Computed values

SCAN predicts that the Al3AsNP (11-20) surface (P3m1) (7.3 Å film) has an EA of 3.82 eV.
HSE06@PBE predicts that the MgS3Zn2 (010) surface (Cm) (17.2 Å film) has an EA of 2.89 eV.
r²SCAN predicts that the Pb2SeTe (001) surface (P-1) (14.5 Å film) has an EA of 3.41 eV.
HSE06 gives the BaSi4Sr (110) surface (C2221) (20.0 Å film) an EA of 3.15 eV.
r²SCAN+D3(BJ) gives a nanosheet of MoSe4W (Pmma) (2 layers) an EA of 3.91 eV.
r²SCAN+D3(BJ) predicts that a sheet of 3R-MoS2 (R3m) (4 layers) (remark: doubtful) has an EA of 4.34 eV. Experimentally, MoS2 (P63/mmc) has an electron affinity of 4 eV.
PBE gives the hexagonal O3TiZn (0001) surface (9.4 Å film) an EA of 3.23 eV.
PBE gives a (001)-oriented slab of CrO2 (about 7 Å thick) an EA of 6.21 eV.
r²SCAN gives a nanosheet of MoO8TaV (remark: doubtful) an EA of 7.44 eV.
PBE+D3 gives the (11-20) surface of Hg2SSe (P3m1) (6.4 Å film) an EA of 4.37 eV.
HSEsol gives sulfur-site nitrogen in a sheet of Pt3SSe5 (1 in 4) (remark: doubtful) an EA of 4.47 eV.
PBEsol gives the (0001) surface of SnO2 (P3221) (6.3 Å film) an EA of 6.39 eV. When SnO2 (P42/mnm) is measured, the electron affinity is 4.9 eV.
LDA gives a nanosheet of 2H-MoTe2 (1 layer) an EA of 3.98 eV. In experiments on MoTe2 (P63/mmc), the electron affinity is 4.14 eV (film, 5.6 nm, UPS valence edge combined with the Tauc gap).
PBE+D4 predicts that a nanosheet of In2SSe (P3m1) (1 layer) (remark: doubtful) has an EA of 4.52 eV.
PBE predicts that the LaNbO8Si2 (100) surface (I-4m2) (6.9 Å film) has an EA of 4.64 eV.
r²SCAN gives the S3SeZn4 (11-20) surface (P3m1) (3.8 Å film) an EA of 2.93 eV.
PBE gives the wurtzite CdTe (10-10) surface (16.2 Å film) an EA of 4.24 eV. When CdTe (F-43m) is measured, the electron affinity is 4.4 eV (approximate value).
HSE06 gives a nanosheet of SeTe3W2 (remark: doubtful) an EA of 4.44 eV.
HSE03 gives a nanosheet of Ge5P6Si an EA of 3.66 eV.
RPBE+D3 gives the AlAs3In2 (100) surface (I-4m2) (6.4 Å film) an EA of 4.53 eV.
r²SCAN gives a nanosheet of BiSb5Te9 (Cm) (1 layer) an EA of 4.19 eV.
PBEsol gives the P2SiZn (11-20) surface (R3m) (3.8 Å film) an EA of 4.35 eV.
PBEsol predicts that the (100) surface of tetragonal SrHfO3 (I4/mcm) (8.6 Å film) has an EA of 2.26 eV.
PBEsol predicts that the HgMgSeTe (11-20) surface (R3m) (4.4 Å film) has an EA of 3.56 eV.